At the PBEsol level, tetragonal lithium thioindate [No. 140] shows a computed min. direct gap of 1.748 eV. Experiment gives LiInS2 (Pna21) a band gap of 3.56 eV (298 K). According to PBEsol, 10H-silicon carbide [No. 156] (-1% uniaxial strain parallel to [0001]) has a computed min. direct gap of 3.018 eV. In experiments on unstrained SiC (cubic, F-43m), the smallest direct gap is 6.0 eV (300 K). At the LDA level, cubic Li9NS3 [No. 221] shows a computed min. direct gap of 2.469 eV. At the r2SCAN+SOC level, trigonal Cd2HgZn3Se6 [No. 156] shows a computed min. direct gap of 0.617 eV. At the DD-RSH-CAM level, orthorhombic CBrN [No. 59] (pressurized to 6 GPa) shows a computed min. direct gap of 7.693 eV. At the PBEsol level, rhombohedral NaAsS2 [No. 166] (with the lattice vectors of NaAsSe2) shows a computed min. direct gap of 1.562 eV. Measurements on unstrained NaAsS2 (P21/c) find a band gap of 2.23 eV. At the HSE06 level, CaZn7O8 [P3m1] shows a computed min. direct gap of 2.825 eV. According to HSE06, monoclinic CsRbK2Au2Sb2 [No. 6] (-1.5% biaxial strain parallel to (001), zero out-of-plane strain) has a computed min. direct gap of 1.621 eV. According to WC, CuAlTe2 [P-4m2] has a computed min. direct gap of 0.679 eV. Measurements on CuAlTe2 (I-42d) find a band gap of 2.06 eV. According to r2SCAN, monoclinic CsKBi2O4 [No. 5] has a computed min. direct gap of 2.563 eV. At the HSE06 level, Mg2CdZnTe4 [Pmm2] (+2.25% shear strain between [010] and [100]) shows a computed min. direct gap of 2.354 eV. According to HSE06, tetragonal AgCd2InS4 [No. 121] (pressurized to 3 GPa) has a computed min. direct gap of 1.834 eV. At the HSE06 level, rhombohedral CsGaC2S6 [No. 148] shows a computed min. direct gap of 1.754 eV. According to vdW-DF-cx, SnSi7 [Cm] (+1.6% biaxial strain in the (001) plane, other dimensions held) has a computed min. direct gap of 0.562 eV. According to HSE06, monoclinic MgCd2HgTe4 [No. 6] (pressurized to 6 GPa) has a computed min. direct gap of 1.597 eV. At the DD-r2SCANH level, trigonal Ba4B2O6BrCl [No. 156] shows a computed min. direct gap of 6.447 eV.